First-principles data

SiO2 (silicon(IV) oxide) (I-43m) by DFT-r2SCAN -> volume per atom 19 Å³/atom [experiment: SiO2 (P3221): volume 12.56 Å³/atom (diffraction)]
θ-copper dialuminide (I4/mcm) by DFT-r2SCAN -> volume per atom 14 Å³/atom [experiment: volume 14.96 Å³/atom (diffraction)]
CdNi3F8 (R-3) by r2SCAN+U -> volume per atom 11 Å³/atom
CsYSe2 (P63/mmc) by DFT-r2SCAN -> volume per atom 33 Å³/atom
VNi12Si3 (Im-3m) by DFT-PBEsol -> volume per atom 10 Å³/atom
PtSi2 (Cmce) by DFT-r2SCAN -> volume per atom 15 Å³/atom
Ni6GaGe2Sb (P21/c) by DFT-r2SCAN -> volume per atom 13 Å³/atom
LiMnPO4 (lithium manganese(II) phosphate) (Imma) by r2SCAN+U -> volume per atom 10 Å³/atom [experiment: LiMnPO4 (Pnma): volume 10.81 Å³/atom (diffraction)]
LaScSi2B2O10 (Pc) by DFT-HSE06 -> volume per atom 11 Å³/atom
Pb8Bi9Te9 (C2/m) by rev-vdW-DF2 -> volume per atom 35 Å³/atom
Hf (hafnium metal) (P-62m) by DFT-r2SCAN -> volume per atom 22 Å³/atom [experiment: Hf (P63/mmc): volume 22.35 Å³/atom (diffraction)]
Mn3CdB (Pm-3m) by DFT-r2SCAN -> volume per atom 14 Å³/atom
Sc3TiRh4SbTe3 (P-43m) by r2SCAN+rVV10 -> volume per atom 20 Å³/atom
MnFe4Si3 (Amm2) by DFT-r2SCAN -> volume per atom 12 Å³/atom
KSc6Zr2N9 (P-3m1) by DFT-r2SCAN -> volume per atom 12 Å³/atom
NaBiTiO4 (P21/c) by r2SCAN+rVV10 -> volume per atom 13 Å³/atom